HSE06+D3 run on rhombohedral CS14 (R-3m), biaxial ε∥ = +3%, (0001) plane finished: calculated band gap = 3.62 eV
HSE06 run on monoclinic Ba3Sr2CaPd3Ag3 (C2), biaxial ε∥ = -1%, (100) plane finished: density of states within about 0.4 eV of the Fermi level = 0.432 states/eV per atom, energy relative to the unstrained cell = 1.160 meV/atom, mean in-plane stress, positive in tension = -0.603 GPa
PBEsol run on tetragonal Li2MgCdSb2 (P-4m2) (remark: doubtful) finished: static permittivity = 17.4
MACE-MPA-0 (machine-learned potential) run on orthorhombic MoCr3 (Cmcm) finished: bulk modulus = 262 GPa
OFR2 run on orthorhombic Rh8FeCo (Cmmm) (remark: doubtful: it includes the strain energy of another functional's geometry) finished: energy of formation = 0.02 eV/atom
HSE06 run on tetragonal ZrV2N (P4/nmm) finished: calculated band gap = 0.00 eV
PET-OMat-S (machine-learned potential) run on orthorhombic magnesium silicon nitride (Pna2_1), +0.8% uniaxial deformation along [001] finished: energy relative to the unstrained cell = 0.585 meV/atom, uniaxial stress, positive in tension = 2.210 GPa
PET-MAD-S 1.6 (machine-learned potential) run on rhombohedral CuTePSe (R3m) finished: volume = 24.3 Å³/atom
optPBE-vdW run on monoclinic C18H19I2FeN6O3S2 (Cc) (remark: doubtful) finished: energy of formation = -0.18 eV/atom
MACE-MPA-0 (machine-learned potential) run on trigonal Mg3Pd4Cd2 (P-3m1) finished: lowest optical phonon at the zone centre (negative if imaginary) = 47.41 cm⁻¹
LDA run on trigonal VTaCSe2 (P3m1) finished: density of states within about 0.2 eV of the Fermi level = 0.234 states/eV per atom
CHGNet 0.3.0 (machine-learned potential) run on Zr4SiN5 (R-3m), at 4 GPa finished: volume = 11.2 Å³/atom
PBEsol run on orthorhombic Zn2PN3 (Cmc2_1) finished: volume = 10.4 Å³/atom
LDA run on tetragonal Rb2ZnSnTe4 (I-42m), -1.5% uniaxial deformation along [001] finished: hole mass (harmonic mean over directions) = 0.674 m_e
r2SCAN+D3(BJ) run on C10H10Cl2HgN6O2 (P-1) finished: volume = 10.9 Å³/atom; vs measured: volume 11.54 Å³/atom (298 K, diffraction)
PBEsol run on orthorhombic Fe3CoPt2Ni2 (Pmmm), -0.75% uniaxial deformation along [100] finished: longest distance from Fe to its first shell of neighbours = 2.594 Å, mean transverse strain = 0.283 %
r2SCAN+D3(BJ)-ATM+SOC run on Mg2IrRhZn4 (Amm2) (remark: doubtful: it includes the strain energy of another functional's geometry) finished: energy of formation = -0.25 eV/atom
PBEsol run on tetragonal magnesium telluride (MgTe) (P4_2/mnm) finished: volume = 34.9 Å³/atom; vs measured: MgTe (P63mc): volume 32.42 Å³/atom (diffraction)
r2SCAN run on trigonal Ti5Mo (P-3m1), using the V5Mo cell parameters finished: mean distance to the nearest neighbour = 2.574 Å, mean distance from the Ti site to its first shell of neighbours = 2.751 Å
r2SCAN run on B2 IrAl (Pm-3m) finished: density of states within about 0.2 eV of the Fermi level = 0.256 states/eV per atom, mean Fermi velocity = 4.643 10⁵ m/s
WC run on trigonal TaNbN2 (P-3m1) finished: energy of formation = -1.38 eV/atom
MACE-MPA-0 (machine-learned potential) run on orthorhombic Sc5AsO4 (Immm) finished: lowest optical phonon at the zone centre (negative if imaginary) = -135.1 cm⁻¹
mBEEF run on tetragonal Ti4Mn3Fe (I4/mmm), I4/mmm chemical order, 50% hetero-pairs finished: density of states within about 0.4 eV of the Fermi level = 1.104 states/eV per atom
BEEF-vdW run on orthorhombic cadmium difluoride (CdF2) (Pnma) finished: calculated smallest direct gap = 3.195 eV; vs measured: CdF2 (Fm-3m): smallest direct gap 8.7 eV
HSE06 run on hexagonal IrCo6Pt (P-6m2) finished: calculated band gap = 0.00 eV
SevenNet-l3i5 (machine-learned potential) run on Ca2ZrO4 (I4/mmm) finished: volume = 14.9 Å³/atom
r2SCAN run on orthorhombic Ga8Te3Se (Amm2) finished: lowest optical phonon at the zone centre (negative if imaginary) = -74.25 cm⁻¹
PET-OMat-S (machine-learned potential) run on Ti4Pt7Ge6 (Im-3m), at 2.5 GPa finished: volume = 16.0 Å³/atom
PBEsol run on monoclinic KPN5O2 (P2_1/c) finished: mean distance from the P site to its 3 nearest neighbours = 1.824 Å
r2SCAN run on orthorhombic Pd4NiCuSn2 (Pmmm) finished: volume = 15.1 Å³/atom
r2SCAN run on n = 2 Ruddlesden–Popper Sr3Ti2O7, biaxial ε∥ = -1.5%, (110) plane finished: strain normal to the (110) plane = 0.953 %
PET-OMat-S (machine-learned potential) run on cubic Ta6NiAl (Pm-3) (remark: without LO-TO splitting) finished: top optical phonon = 302 cm-1